Ge18SnSi [Cm, No. 8] / GFN1-xTB (tight binding) / calculated band-gap energy: 0.0 eV
CuAl3 [C2/m], (010) surface, 8.3 Å film / PW91 (remark: doubtful) / electronic density of states near the Fermi level (within about 0.2 eV): 0.351 states/eV per atom
TiTaSi4 [Amm2], neutral Ti-on-Ta antisite, 30-atom cell / PBEsol / electronic density of states near the Fermi level (within about 0.4 eV): 0.386 states/eV per atom
hafnium silicon telluride(100) surface [P4/nmm, No. 129], 5.5 Å film / r²SCAN (remark: doubtful: it includes the strain energy of another functional's geometry) / surface energy: 1.6 J/m2
CdP4 [P21/c] / PBEsol / volume: 20 Å3/atom [experiment: volume = 20.67 Å³/atom (diffraction)]
RhGe, (100) film, about 9 Å thick, with Si for the outermost Ge / PBE / workfunction: 4.9 eV
α-cristobalite silicon(IV) oxide(001) surface, 5.3 Å film / LDA / ionization potential: 8.2 eV [experiment: SiO2 (amorphous): ionisation energy = 9.4 eV]
ZnHgSeTe [P3m1, No. 156], Br replacing Te (Br_Te), 1 in 9 / PBEsol / length of lattice vector a: 4.258 Å / length of lattice vector c: 7.206 Å / mean dopant–neighbour distance over the 4 closest atoms: 2.906 Å / change in average atomic volume: -0.181 %
Ca6AuMg [C2/m], (100) surface, 5.9 Å film / PBE / workfunction: 2.8 eV
NbSSe [P-3m1, No. 164] / LDA / electronic density of states near the Fermi level (within about 0.2 eV): 0.889 states/eV per atom
Mg2GeSiO6 [R3], neutral Ge vacancy, 40-atom cell / LDA / M_tot per cell: 4 μB / largest on-site spin moment: 0.551 μB
Nb3W3C5 [Cm], B substituting for C (site 1 of 3), 20% B / revPBE / electronic density of states near the Fermi level (within about 0.4 eV): 0.400 states/eV per atom
NbTaP2(100) surface [Imm2, No. 44], 8.3 Å film / PBEsol / surface energy: 3.1 J/m2
w-boron nitride(10-10) surface [P6_3mc, No. 186], 4.4 Å film / non-SCC DFTB+LJ (tight binding) / surface energy: -1.2 J/m2
InAl3P4 [P-43m, No. 215] / PBE / heat of formation: -0.5 eV per atom
rock-salt SnTe [Fm-3m], (001) surface, 9.4 Å film / LDA / E_vac − E_CBM: 4.2 eV [experiment: SnTe (cubic, Fm-3m): electron affinity = 4.5 eV (298 K)]
CuZrSiAs(100) surface [P4/nmm, No. 129], 7.3 Å film / r²SCAN (remark: doubtful: it includes the strain energy of another functional's geometry) / surface energy: 1.7 J/m2
SnAg2BaS4(010) surface [I222, No. 23], 7.1 Å film / PBEsol / ionization potential: 5.6 eV
Ga3AlO6 [R3], Cd substituting for Al, 1 in 4 / PBE / largest on-site spin moment: 0.091 μB
rock-salt TiN [Fm-3m], Cl substituting for N, 1 in 16 / PW91 / electronic density of states near the Fermi level (within about 0.4 eV): 0.408 states/eV per atom
InCu2ScO4(010) surface [C2/m, No. 12], 6.5 Å film / PBEsol+U / E_vac − E_CBM: 3.7 eV
PtSn2S2Se4 [Cm, No. 8] / PET-OMAD-S+D3(BJ) (machine-learned potential) / frequency of the lowest Γ-point optical mode (negative values denote imaginary frequencies): 63.02 cm-1
Mo2WNbS8 [P1, No. 1], neutral vacancy on the S sublattice (V_S) (site 6 of 8), 24-atom cell / GFN1-xTB (tight binding) / electronic density of states near the Fermi level (within about 0.4 eV): 0.254 states/eV per atom
CrLiS2 [C2/m, No. 12], neutral vacancy on the Cr sublattice (V_Cr), 32-atom cell / r²SCANh (remark: doubtful: the moment doesn't fit the electron count, so bands are partly filled on this k-mesh) / calculated width of the largest electronic gap close to EF: 1.299 eV / calculated energy separation between the highest filled and lowest empty states: 0.000 eV / M_tot per cell: 2.5 μB / largest on-site spin moment: 2.949 μB
M'-type yttrium orthotantalate, neutral interstitial H atom (H_i), 24-atom cell, from the pure elements / RPBE (remark: doubtful: it includes the strain energy of another functional's geometry) / formation energy: 2.5 eV
ZrMgN2 [R-3m, No. 166] / PET-OMAD-S (machine-learned potential) / volume: 11 Å3/atom
AlGaInAs3 [Imm2, No. 44] / PBEsol / calculated minimum direct band gap: 0.206 eV
Pt2SiGe [Pmc2_1, No. 26] / r²SCAN+SOC / electronic density of states near the Fermi level (within about 0.4 eV): 0.240 states/eV per atom
indium monochloride(001) surface [Cmcm, No. 63], 11.3 Å film / r²SCAN / mean NN distance: 2.799 Å / film thickness (nucleus to nucleus): 8.611 Å / shortest interatomic contact: 2.704 Å
In3PAs2 [P3m1], (11-20) surface, 6.4 Å film / PBEsol / mean NN distance: 2.581 Å / film thickness (nucleus to nucleus): 4.841 Å / shortest interatomic contact: 2.515 Å
Ge3Si3N8 [R3, No. 146], B replacing Si (B_Si), 1 in 6 / PBE (remark: doubtful) / M_tot per cell: 0.417 μB / largest on-site spin moment: 0.084 μB
In6PAs3Sb2 [P3m1, No. 156] / PET-OMat-S (machine-learned potential) / C44: 24.79 GPa